Calculated properties

compound  symmetry  case  theory  remark  result  lab value
Mn2Ta  P63/mmc, No. 194  -  DFT (PBE)  doubtful: it includes the strain energy of another functional's geometry  ΔEf -0.24 eV per atom  formation enthalpy = -43.51 kJ/mol (C14 Laves, MgZn2-type, high-temperature direct synthesis calorimetry)
Al2GaPAs2  Imm2, No. 44  -  DFT (PBE)  -  lowest zone-center optical phonon frequency (negative if imaginary) 94.74 cm⁻¹  -
InGaMgO4  R3m  -  PET-MAD-S 1.6 (machine-learned potential)  -  mean atomic volume 11.6 A^3/atom  -
Mg2Br3I  P3m1  +1.5% uniaxial strain along [11-20]  GW (G0W0 from PBE)  -  calculated bandgap energy 4.70 eV  -
cubic CoSe2  Pa-3, No. 205  -  DFT (PBEsol)  -  lattice parameter a 5.736 Å; density ρ 7.635 g cm⁻³; avg. NN distance rNN 2.371 Å; minimum first-shell coordination distance d_min of Se 2.371 Å; longest Se bond length in the first coordination shell 2.563 Å  a = 5.859 Å, density = 7.162 g/cm³ (trogtalite, 298 K, X-ray cell volume)
Sr5Re5Si6  Cm  -  DFT (PBEsol)  -  DOS within ~0.4 eV of EF 0.623 states/eV per atom  -
GeSc2SeTe3  Imm2, No. 44  -  DFT (PBE)  -  mean atomic volume 28.0 A^3/atom  -
BiAlNb  Cc, No. 9  -  DFT (PBE)  -  mean atomic volume 22.2 A^3/atom  -
Ca2Sr2As2O  Cmm2, No. 35  +2% equibiaxial strain in (100), other strain components zero  DFT (r2SCAN)  -  avg. NN distance rNN 2.696 Å; minimum first-shell coordination distance d_min of Sr 2.445 Å; longest Sr bond length in the first coordination shell 2.804 Å  -
ordered MgSe0.75Te0.25  P3m1, No. 156  -  DFT (LDA)  -  mean atomic volume 27.6 A^3/atom  -
SnSb  P-6m2, No. 187  constrained to the PbSb lattice  DFT (LDA)  -  calculated bandgap energy 0.00 eV  unstrained SnSb (alloy, R-3m): band gap = 0 eV (metallic, no gap)
perovskite TaSrNO2  I4/mcm, No. 140  -  PET-MAD-S 1.6 (machine-learned potential)  -  mean atomic volume 13.0 A^3/atom  -
CrMo2Zr  P2/m, No. 10  -  DFT (PBEsol)  -  average Zr-site bond length (14 nearest neighbors) 2.919 Å  -
PtCo2RuSi8  R3m, No. 160  under biaxial strain of -2% in the (0001) plane  DFT (PBE)  -  mean atomic volume 14.1 A^3/atom  -
CaFeSi2O6  C2/c  -2.25% uniaxial strain along [001]  PET-OMat-S (machine-learned potential)  -  strain energy per atom 2.352 meV atom⁻¹; uniaxial stress (tension positive) -2.791 GPa  -
wurtzite HgS  -  ε_[11-20] = -2.4%, uniaxial  DFT (PBE)  -  lattice parameter a 4.259 Å; lattice parameter c 6.965 Å; density ρ 7.195 g cm⁻³; avg. NN distance rNN 2.591 Å; minimum first-shell coordination distance d_min of S 2.591 Å; longest S bond length in the first coordination shell 2.602 Å  unstrained HgS (cinnabar, P3121): density = 8.09 g/cm³
W3CrC2N2  Fmm2, No. 42  under biaxial strain of +1.2% in the (001) plane  DFT (PBE)  -  mean atomic volume 10.0 A^3/atom  -
Mg2Pd  P6222  -  EAM (force field)  doubtful: it relaxed to a cell whose proportions differ from the given one's by over 8%; without LO-TO splitting  highest optical phonon frequency at Γ 296 cm⁻¹  -
Ga2Zn3Pt3  Pmm2, No. 25  -  WC  doubtful: it includes the strain energy of another functional's geometry  ΔEf -0.37 eV per atom  -
W2Mo2Se7Te  P3m1  +3% biaxial strain in the (0001) plane  PBE+D3(BJ)  -  conduction-band effective mass 0.46 mₑ  -
NiMnO2  P4/mmm, No. 123  -  DFT (PBEsol)  -  mean magnitude of the group velocity on the Fermi surface 3.405 10⁵ m/s; max. atomic spin moment ms 3.611 μB  -
Mn2Cd3Te5  R-3m, No. 166  ↑↓↑↓ spin stacking of (10-10) planes  hybrid DFT (HSE06)  -  calculated bandgap energy 0.00 eV  -
Sn2Si4CGe5  P1  +1.5% shear strain between [001] and [010]  GFN1-xTB (tight binding)  -  strain energy per atom 0.548 meV atom⁻¹; shear stress τ 0.533 GPa  -
InCu2ScO4  P2/m, No. 10  -  DFT (PBE)  -  mean atomic volume 13.7 A^3/atom  -
ordered ZnS0.6Se0.4  R3m, No. 160  -  DFT (r2SCAN)  doubtful: it includes the strain energy of another functional's geometry  ΔEf -0.92 eV per atom  -
Ir3W  Pm-3m, No. 221  -  DFT (PBEsol)  -  lowest zone-center optical phonon frequency (negative if imaginary) 112.2 cm⁻¹  -
AlSc2YN4  I4/mmm, No. 139  ε_[100] = +1%, uniaxial  DFT (PBEsol)  -  strain energy per atom 1.009 meV atom⁻¹; uniaxial stress (tension positive) 2.935 GPa  -
ScInNP  P3m1, No. 156  -  PET-OMat-S (machine-learned potential)  -  elastic tensor component C44 22.69 GPa  -
double perovskite MoNiSr2O6  I4/m, No. 87  -  PBE+U  -  net magnetization 0.00 μB/atom  -
Al6CuAg  P-6m2, No. 187  at 2.5 GPa  DFT (PBEsol)  -  mean atomic volume 16.2 A^3/atom  -
ordered Zr0.5Ti0.5N  P4/mmm, No. 123  -  MACE-MPA-0 (machine-learned potential)  -  total energy with respect to the C2/m structure 19.79 meV atom⁻¹  -
AlLuO3  Imma, No. 74  -  DFT (r2SCAN)  -  ΔEf -3.61 eV per atom  -